Simulation summary

r²SCAN gives hexagonal AcPt$_{3}$ (P6$_{3}$/mmc) a theoretical band gap of 0.00 eV.

HSE predicts that cubic ordered In$_{0.875}$Al$_{0.125}$As (F-43m) has a theoretical band gap of 0.62 eV.

HSE predicts that TbTaO4 (P2/c) (remark: 4f levels left out) has a theoretical band gap of 5.72 eV. As measured, TbTaO4 (C2/c) has a band gap of 4.0 eV (optical transmittance).

r²SCAN predicts that tetragonal Na$_{2}$ZnSnS$_{4}$ (I-4) has a theoretical band gap of 2.54 eV. When it is measured, the band gap is 3.1 eV (tetragonal).